[PET-OMat-S (machine-learned potential)] Ti2FeCu9 (space group P4/mmm): bulk modulus = 137 GPa
[r2SCAN meta-GGA] K₅AgO₂Se (space group P4/mmm), at the lattice parameters of K₅AgO₂Po: bulk modulus = 18 GPa
[r²SCAN+rVV10] ZrS2 (space group R-3m): bulk modulus = 37 GPa; vs experiment: ZrS2 (P-3m1): bulk modulus = 32.7 GPa (powder, synchrotron XRD without pressure medium)
[DFT (PBEsol)] HgZnSeTe (space group Pmm2): bulk modulus = 51 GPa
[r2SCAN meta-GGA] RuCu2Al4 (space group Cmmm): bulk modulus = 143 GPa
[DFT (PBEsol)] Ca2Pt2In (space group Immm): bulk modulus = 84 GPa
[DFT (PBEsol)] Ti₅Co (space group P4/mmm): bulk modulus = 132 GPa
[PET-OMat-S (machine-learned potential)] Ru₂RhAl₄ (space group R3̄m): bulk modulus = 159 GPa
[r2SCAN meta-GGA] TaNi₄Al₃ (space group P4/mmm): bulk modulus = 189 GPa
[r2SCAN meta-GGA] CuC₄N₆ (space group P4₂/mnm), at the lattice parameters of MnC₄N₆: bulk modulus = 17 GPa
[r2SCAN meta-GGA] FeCo2Zn (space group Fm-3m): bulk modulus = 180 GPa
[PET-OMat-S (machine-learned potential)] ordered Hf₀.₅Zr₀.₅Fe₂ (space group F4̄3m): bulk modulus = 117 GPa
[DFT (PBEsol)] Ti₄MoGeSi₂ (space group Cmmm): bulk modulus = 162 GPa
[r2SCAN meta-GGA] Li2Nb2SeTe3 (space group P3m1), at 4 GPa: bulk modulus = 75 GPa
[MACE-MPA-0 (machine-learned potential)] CdZn₃S₂Se₂ (space group Cmm2), at the lattice parameters of PbZn₃S₂Se₂: bulk modulus = 38 GPa
[r2SCAN meta-GGA] YSc₂Si₄ (space group Immm): bulk modulus = 104 GPa
[PET-OMat-S (machine-learned potential)] VRu₈ (space group I4/mmm): bulk modulus = 278 GPa
[MACE-MPA-0 (machine-learned potential)] ZrFeRhGa (space group F4̄3m): bulk modulus = 162 GPa
[DFT (PBEsol)] V₅Al (space group C2/m): bulk modulus = 176 GPa
[r2SCAN meta-GGA] Pd₂Te (space group P6₃/mmc): bulk modulus = 119 GPa
[HSE06 hybrid DFT] K2Li2HfSe4 (space group C2/m): bulk modulus = 33 GPa
[PET-OMat-S (machine-learned potential)] Lu₃RhO (space group R3̄c): bulk modulus = 102 GPa
[r2SCAN meta-GGA] InGa₂Al₃As₆ (space group P3m1): bulk modulus = 71 GPa
[PET-OMat-S (machine-learned potential)] Cu₃Sb (space group Pm3̄m): bulk modulus = 116 GPa
[MACE-MPA-0 (machine-learned potential)] Hf₂Zr₂CN₃ (space group P3m1): bulk modulus = 249 GPa
[r2SCAN meta-GGA] MgCoIrSn (space group F4̄3m), at the lattice parameters of MgRuIrSn: bulk modulus = 129 GPa
[DFT (PBEsol)] Zr₄C₃P (space group R3̄m): bulk modulus = 206 GPa
[r2SCAN meta-GGA] Co₄ZnAl₃ (space group P4/mmm), at the lattice parameters of Co₄ZnGa₃: bulk modulus = 182 GPa
[DFT (PBEsol)] MoAgPt (space group Cmmm): bulk modulus = 215 GPa
[PET-OMat-S (machine-learned potential)] Sc2AgLi (space group Cmcm): bulk modulus = 56 GPa
[r2SCAN meta-GGA] KCoO₂ (space group P6₃/mmc): bulk modulus = 148 GPa
[DFT (PBEsol)] Cd₂Mg₂SSe₃ (space group P3m1): bulk modulus = 52 GPa